Computed values

Compound	Space group	System	Functional	Elastic modulus C$_{44}$ [GPa]	ν (Hill average)	Longitudinal sound velocity v$_{l}$ (polycrystalline) [km/s]	Aggregate shear-wave velocity V$_{S}$ [km/s]	Elastic Debye temperature θ$_{D}$ [K]	expt.
fcc titanium	-	-	DFT (PBE)	58.99	0.343	5.859	2.863	370.4	Ti (P63/mmc): transverse speed of sound = 3.12 km/s (at room temperature), Debye temperature = 420 K (compiled low-temperature limit); Ti (hcp, P63/mmc): Poisson's ratio = 0.33; Ti (phase not stated): longitudinal speed of sound = 6070 m/s (polycrystal, 293 K, isotropic, unbounded solid)
Pt$_{3}$Ge	Pm$\bar{3}$m, no. 221	fixed Pt$_{3}$Sn cell	DFT (PBEsol)	39.45	0.394	3.520	1.470	196.1	-